{"formula": "α-lithium metaaluminate", "sg": "R-3m, rhombohedral", "case": "uniaxially strained by +1% along [0001]", "xc": "r²SCAN+D3(BJ)", "ΔE vs. the undeformed cell [meV atom⁻¹]": 0.544, "uniaxial stress (tension positive) [GPa]": 2.806}
{"formula": "ScY", "sg": "R-3m", "xc": "PBEsol", "formation energy [eV atom⁻¹]": 0.1}
{"formula": "ordered Si0.5Ge2.5N4", "sg": "I-4, tetragonal", "case": "biaxial ε∥ = -1%, (001) plane", "xc": "PBE", "out-of-plane strain normal to (001) [%]": 1.088}
{"formula": "MgCu4Sn", "sg": "F-43m", "case": "at 8 GPa", "xc": "PBE", "lattice parameter a [Å]": 6.936, "volumetric mass density [g/cm^3]": 7.906, "mean nearest-neighbour distance [Å]": 2.587, "min. Sn–1NN distance [Å]": 2.877, "longest Sn bond length in the first coordination shell [Å]": 3.003, "volume change [%]": -6.581, "expt.": "MgCu4Sn (F-43m) at ambient pressure: a = 7.042 Å"}
{"formula": "zinc blende boron monophosphide", "xc": "GW (G₀W₀@PBE)", "calculated energy gap [eV]": 1.9, "expt.": "band gap 2.0 eV (298 K)"}
{"formula": "tin silicide (SnSi2)", "sg": "I-4m2, tetragonal", "xc": "HSE06@PBE", "calculated energy gap [eV]": 0.7}
{"formula": "intermetallic TiW", "sg": "Cmmm, orthorhombic", "case": "biaxial ε∥ = +2%, (010) plane", "xc": "PET-OMAD-S (machine-learned potential)", "lowest Γ-point phonon frequency excluding acoustic modes (imaginary reported as negative) [1/cm]": 122.1}
{"formula": "InGa3N3As", "sg": "P3m1, trigonal", "xc": "LDA", "remark": "doubtful: the k-mesh, or the interpolation on it, may be too coarse", "electronic density of states near the Fermi level (within about 0.2 eV) [states/eV per atom]": 0.115}